[DFT-PBEsol] ZB gallium arsenide, -2% biaxial strain in the (001) plane: S-wave velocity of the polycrystalline material = 2.835 km/s, Debye characteristic temperature from elastic data = 333.9 K [lab value: unstrained GaAs (F-43m): transverse speed of sound = 3.35 km/s (single crystal, 300 K, piezoelectrically active shear mode), Debye temperature = 344 K (0 K)]
[PBE+D3(BJ)] B1 barium telluride, +1% biaxial strain in the (110) plane (remark: doubtful): me* = 0.29 m₀
[DFT-r2SCAN] W-Al compound W2Al3 in I4/mmm: (ρλ)_ab = 12.06 10⁻¹⁶ Ω m², out-of-plane (c-axis) ρλ product = 17.43 10⁻¹⁶ Ω m², Poisson's ratio (Hill) = 0.309
[DFT-r2SCAN] Mg3ZnO4 (magnesium zinc oxide) in P4/mmm, -2.4% biaxial strain in the (001) plane, other dimensions held: strain-induced change in total energy = 15.72 meV/atom, mean in-plane stress (negative in compression) = -11.63 GPa
[revPBE+D3(BJ)] Ag-Cu-Sn compound AgCuSn2 in P3m1 (remark: doubtful): ⟨vF⟩ = 9.078 10⁵ m/s
[PET-MAD-S 1.6 (machine-learned potential)] Ge2 Si2 Ta1 Ti1 in F222 (remark: without LO-TO splitting): ω_max(Γ) = 373 cm-1
[DFT (LDA)] Ti-Ru-Cu compound Ti2RuCu in P4/mmm: ΔEf = -0.4 eV atom⁻¹
[DFT-PBEsol] ScZnSb (scandium zinc antimonide) in F-43m: ΔEf = -0.2 eV atom⁻¹
[PET-OMat-S+D3(BJ) (machine-learned potential)] La1 P1 S4 in I-4 (remark: without LO-TO splitting): ω_max(Γ) = 544 cm-1
[PBE+D3] cadmium chloride in R-3m, at 3 GPa: volume per atom = 23 Å³ per atom [lab value: CdCl2 (R-3m) at ambient pressure: volume = 24.94 Å³/atom (diffraction)]
[PET-MAD-S 1.6+D3(BJ) (machine-learned potential)] As1 B3 N2 in I-4m2, -1% uniaxial strain along [100]: volume per atom = 8 Å³ per atom
[DFT-PBEsol] PtRhCu2 in I-4m2 (remark: without LO-TO splitting): ω_max(Γ) = 236 cm-1
[DFT-r2SCAN] SrGaSnH in P3m1: lowest Γ-point phonon frequency excluding acoustic modes (imaginary reported as negative) = 103.0 cm-1
[DFT-PBEsol] calcium cyanamide in R-3m, at 2 GPa: K0 = 84 GPa
[PET-OMAD-S (machine-learned potential)] ScAl2In in P4/mmm: volume per atom = 19 Å³ per atom
[MACE-MPA-0 (machine-learned potential)] LaRhSi3 (lanthanum rhodium silicide) in I4mm: ΔEf = -0.9 eV atom⁻¹
[DFT-PBE] ScAlN2 (scandium aluminum nitride) in R-3m: calculated min. direct gap = 1.544 eV
[DFT (LDA)] Ti-W-Mo-Ni compound TiWMoNi in F-43m: elastic tensor component C44 = 100.5 GPa, Poisson's ratio (Hill) = 0.363, speed of sound (longitudinal, polycrystalline) = 5.501 km/s, S-wave velocity of the polycrystalline material = 2.552 km/s, Debye characteristic temperature from elastic data = 355.5 K
[HSE06@PBE] antifluorite sodium telluride, -1.6% uniaxial strain along [110]: calculated min. direct gap = 2.820 eV
[DFT-r2SCAN] B1 tantalum carbide: electron-phonon resistivity at 300 K = 20 μΩ·cm [lab value: resistivity = 30 μΩ cm (fcc, pyrolytic deposit)]
[DFT-PBEsol] antifluorite Li2S in Fm-3m: volume per atom = 15 Å³ per atom [lab value: volume = 15.62 Å³/atom (diffraction)]
[PET-MAD-S 1.6 (machine-learned potential)] alpha-Zr2N2S, +1% biaxial strain in the (0001) plane: volume per atom = 15 Å³ per atom [lab value: unstrained Zr2N2S (P-3m1): volume = 14.43 Å³/atom (diffraction)]
[DFT-PBEsol] NbW2CN2 in P-6m2: K0 = 386 GPa
[DFT-PBEsol] PdNiSi4 (palladium nickel silicide) in P4/mmm: mass per unit volume = 5.325 g/cm^3, mean nearest-neighbor separation = 2.375 Å, lattice parameter a = 3.846 Å, unit-cell parameter c = 5.849 Å, average Pd-site bond length (8 nearest neighbors) = 2.480 Å